Calculated properties

Hf3GeO8 (space group P-43m), at 600 K | r2SCAN | median free path (heat carriers): 14 nm | median speed (heat carriers): 3.1 km/s | median lifetime (heat carriers): 4.3 ps
monoclinic CLa₂N₂O₄Si (space group P2₁/c), valence-band holes | HSE06 with spin–orbit coupling | highest power factor over relaxation time (300 K): 14 ×10¹⁰ W/(m K² s) | highest power factor over relaxation time (600 K): 28 ×10¹⁰ W/(m K² s) | highest power factor over relaxation time (900 K): 37 ×10¹⁰ W/(m K² s)
monoclinic Ca₂MgMoO₆ (space group P2₁/c), n-type carriers | r²SCAN with spin–orbit coupling | Seebeck coefficient at 600 K (doping 1e+18 per cm³): -758 μV/K | Seebeck coefficient at 600 K (doping 1e+19 per cm³): -559 μV/K | Seebeck coefficient at 600 K (doping 1e+20 per cm³): -364 μV/K | Seebeck coefficient at 600 K (doping 1e+21 per cm³): -183 μV/K
tetragonal ordered Ge₀.₅Si₀.₅O₂ (space group I4̄), at 300 K | r2SCAN | lattice thermal conductivity (a): 14 W/(m K) | lattice thermal conductivity (b): 14 W/(m K) | lattice thermal conductivity (c): 9.0 W/(m K)
tetragonal lithium tellurate (space group P4₁22) | r2SCAN | volume: 11 Å³/atom; vs experiment: volume = 10.82 Å³/atom (diffraction)
triclinic Ge₂MgO₅ (space group P1̄), n-type carriers | r²SCAN with spin–orbit coupling | Seebeck coefficient at 600 K (doping 1e+18 per cm³): -445 μV/K | Seebeck coefficient at 600 K (doping 1e+19 per cm³): -252 μV/K | Seebeck coefficient at 600 K (doping 1e+20 per cm³): -93 μV/K
beta-rubidium oxalate | r2SCAN (remark: without LO-TO splitting) | highest zone-center phonon frequency: 1649 cm-1
tetragonal BaGe₂Mg₂ (space group I4/mmm) | HSE06 with spin–orbit coupling | undoped Seebeck coefficient (a, 300 K): 6 μV/K | undoped Seebeck coefficient (a, 600 K): 12 μV/K | undoped Seebeck coefficient (a, 900 K): 15 μV/K | undoped Seebeck coefficient (c, 300 K): -14 μV/K | undoped Seebeck coefficient (c, 600 K): -37 μV/K | undoped Seebeck coefficient (c, 900 K): -73 μV/K
cubic elpasolite Cs₂F₆KY | r2SCAN (remark: has imaginary modes) | electronic permittivity: 2.14 | refractive index: 1.46 | birefringence: 0.000 | reflectance below the gap: 0.035 | electronic polarisability: 13.8 Å³ per formula unit | highest polar longitudinal frequency: 469 cm-1
Be2SnSiP4 (space group I-4) | r2SCAN | band edge's slope at 300 K (valence edge at a fixed lattice): 0.12 meV/K | band edge's zero point shift (valence edge at a fixed lattice): 39 meV | band edge's shift at 300 K (valence edge at a fixed lattice): 59 meV
tetragonal SnTe₄Zn₂ (space group P4̄2m), at 600 K | r²SCAN+rVV10 | frequency below which heat is carried (50%): 34 cm-1 | frequency below which heat is carried (90%): 64 cm-1
Er3CuGeS7 (space group P63) | HSE06 | electronic permittivity: 6.69 | refractive index: 2.59 | birefringence: 0.021 | reflectance below the gap: 0.196 | electronic polarisability: 37.5 Å³ per formula unit